First-principles data

(312) In<sub>4</sub>Se surface (space group I4/m) by r2SCAN+rVV10 → work function φ 4.08 eV
ZnMg<sub>2</sub>Sc (space group I4/mmm) by r2SCAN → smallest principal value of the phonon-limited resistivity tensor at room temperature 15.68 μΩ cm
CrFeMgO<sub>4</sub> (space group P4<sub>1</sub>22), temperature: 300 by Boltzmann equation in r2SCAN+U → mean relative phonon linewidth at room temperature (BTE, r2SCAN+U) 0.55 %, κ<sub>C</sub>/(κ<sub>P</sub> + κ<sub>C</sub>) at room temperature (r2SCAN+U phonon BTE) 1.65 %
RuLaSi (space group P4/nmm) by r2SCAN+rVV10 → formation enthalpy -0.84 eV atom⁻¹
Ta<sub>2</sub>Cr<sub>2</sub>O<sub>11</sub> (space group R-3m) by Meep, on r2SCAN with the gap of HSE06 → extinction ratio of the wire grid at 365 nm 1.5 dB, transmittance of the wire-grid polariser at a wavelength of 365 nm 94 %
CdCu<sub>2</sub>O<sub>4</sub> (space group I4<sub>1</sub>/a) by r2SCANh → computed band-gap energy 1.43 eV
MoOF<sub>3</sub> (molybdenum oxide trifluoride) (space group Cmcm) by r2SCAN → D<sub>calc</sub> 4.39 g/cm3, E<sub>hull</sub> (compound itself excluded from the hull) -22 meV/atom, cohesive energy 4.81 eV atom⁻¹
beta-Al2TiO5 (space group Cmcm) by HSE06+D3 → magnetic moment per atom 0.00 Bohr magnetons per atom
Ba<sub>4</sub>OF<sub>6</sub> (space group P4<sub>2</sub>/nmc) by r2SCAN → bulk modulus K 57 GPa
CuLaSe<sub>2</sub> (space group P2<sub>1</sub>/c) by r2SCAN → D<sub>calc</sub> 6.40 g/cm3, E<sub>hull</sub> (compound itself excluded from the hull) -17 meV/atom, cohesive energy 4.76 eV atom⁻¹; vs expt.: density 6.65 g/cm³ (monoclinic, X-ray)
LaMn6Ge6 (space group Cmmm) by r2SCAN → bulk modulus K 72 GPa
(10-2) CuBaTe<sub>2</sub> surface (space group P2<sub>1</sub>/c) by r2SCAN → E<sub>vac</sub> − E<sub>VBM</sub> 4.60 eV
Ni<sub>2</sub>BaGe (space group Pmmn) by r2SCAN → volume per atom 20.5 Å³ per atom
Sc3Se2S2 (space group C2/m) by r2SCAN → D<sub>calc</sub> 3.98 g/cm3, E<sub>hull</sub> (compound itself excluded from the hull) 3 meV/atom, cohesive energy 5.38 eV atom⁻¹, DOS at E<sub>F</sub> 0.29 per eV per atom
NbGdNaKO<sub>5</sub> (space group P4/nmm) by r2SCAN → volume per atom 14.6 Å³ per atom
Ga<sub>3</sub>MgY (space group I-4m2), spin-orbit: if heavy by anisotropic Eliashberg theory in r2SCAN → anisotropic Eliashberg Tc with the r2SCAN functional (incl. SOC correction, if any) 3.9 K
K<sub>3</sub>GaF<sub>6</sub> (tripotassium hexafluorogallate) (space group Fm-3m) by r2SCAN with independent particles and HSE06's gap, where absorption reaches 1 per μm (remark: 0.44 eV above the gap) → E(α = 1 μm⁻¹) 8.74 eV
Pd<sub>5</sub>Mn<sub>3</sub> (space group Cmmm), double counting: fixed, bands: pbesol, kelvin: 600 by PBEsol+DMFT at 600 K with a fixed double counting, paramagnetic, with an assumed rate for phonons → electrical resistivity ρ of the paramagnetic phase at 600 K from DMFT 86 μΩ cm, thermopower S (DMFT, PM phase, 600 K) 26.5 uV/K
WCa<sub>2</sub>SrN<sub>4</sub> (space group Pbca) by DD-r2SCANH with spin-orbit coupling → lowest direct band-to-band transition energy minus band gap in DD-r2SCANH 0.02 eV
AlCd<sub>2</sub>CuS<sub>4</sub> (space group Cm) by HSE06 → computed band-gap energy 1.67 eV
Bi<sub>3</sub>CsSe<sub>5</sub> (space group Pnma) by HSE06 → computed band-gap energy 1.49 eV
GaSr<sub>3</sub>SbO<sub>7</sub> (space group I4mm) by HSE06 → volume per atom 13.6 Å³ per atom
TaCuO<sub>3</sub> (space group R-3c) by r2SCANh → computed lowest direct bandgap 1.76 eV, D<sub>calc</sub> 8.87 g/cm3, E<sub>hull</sub> (compound itself excluded from the hull) 77 meV/atom; vs expt.: band gap 2.23 eV (powder, diffuse reflectance)
CdZn4Se5 (space group I-4m2) by r2SCAN with independent particles and HSE06's gap, where absorption reaches 1 per μm → E(α = 1 μm⁻¹) 2.10 eV
Ta<sub>4</sub>TiSr<sub>3</sub>O<sub>15</sub> (space group Pc) by r2SCAN → formation enthalpy -3.30 eV atom⁻¹
kesterite copper zinc tin selenide (space group I-4) by Boltzmann equation in r2SCAN (remark: without scattering by electrons) → anisotropy factor κ<sub>lat</sub>(max)/κ<sub>lat</sub>(min) at room temperature from the BTE with the r2SCAN meta-GGA 1.06, κ<sub>lat</sub> along the lowest-conductivity axis (T = 300 K, BTE, r²SCAN) 7.03 W m⁻¹ K⁻¹, mean phonon thermal conductivity at room temperature calculated with the r2SCAN functional 7.17 W m⁻¹ K⁻¹; vs expt.: thermal conductivity 3.2 W/(m K)
calcium-ferrite-type Co<sub>2</sub>CaO<sub>4</sub> by r2SCAN → phononic thermal conductivity κ<sub>ph</sub> parallel to the crystallographic a axis at room temperature from the BTE at the r2SCAN level 18.23 W m⁻¹ K⁻¹, lattice contribution to the thermal conductivity along b at room temperature (Boltzmann transport, r2SCAN meta-GGA) 49.36 W m⁻¹ K⁻¹, κ<sub>ph</sub> ∥ c (300 K, BTE, r2SCAN) 19.14 W m⁻¹ K⁻¹, phonon mean free path at 50% cumulative lattice thermal conductivity at room temperature (BTE, r2SCAN) 57.7 nm, average LTC at room temperature excluding isotope scattering, from r2SCAN Boltzmann transport calculations 29.31 W m⁻¹ K⁻¹, four-phonon contribution to the total scattering rate of heat-carrying phonons at room temperature (BTE, r2SCAN) 2.8 %
BaZrTe3 (space group Pnma) by HSE06 (remark: k-mesh untested) → a-axis lattice thermal conductivity at room temperature (BTE, HSE06) 0.85 W m⁻¹ K⁻¹, HSE06 phonon thermal conductivity in the b direction at room temperature from Boltzmann transport theory 1.99 W m⁻¹ K⁻¹, c-axis κ<sub>l</sub> at room temperature obtained by solving the BTE at the HSE06 level 0.68 W m⁻¹ K⁻¹, directionally averaged lattice thermal conductivity κ<sub>L</sub> of the isotopically pure crystal at room temperature from the HSE06 phonon BTE 1.18 W m⁻¹ K⁻¹, lattice thermal conductivity along the most conductive direction at room temperature from the Boltzmann transport equation with HSE06 1.99 W m⁻¹ K⁻¹
SnGa<sub>3</sub>Cu<sub>3</sub>Se<sub>8</sub> (space group P-4) by HSE06 → computed lowest direct bandgap 1.22 eV
PdAs3 (space group Im-3) by isotropic Eliashberg theory in r2SCAN → superconducting T<sub>c</sub> within the isotropic approximation to Eliashberg theory 3.9 K
(103) Bi<sub>2</sub>Pb<sub>2</sub>Ba surface (space group I4/mmm) by r2SCAN+rVV10 (remark: perhaps lowered by a distortion) → specific surface energy 0.40 J m⁻²
Mg4ZnO5 (space group C2/m) by a photodiode's simulation (drift-diffusion, with HSE06's gap and AMSET on r2SCAN's bands) → bandwidth-efficiency product 0.00 GHz, quantum efficiency η at λ = 470 nm 0.00 %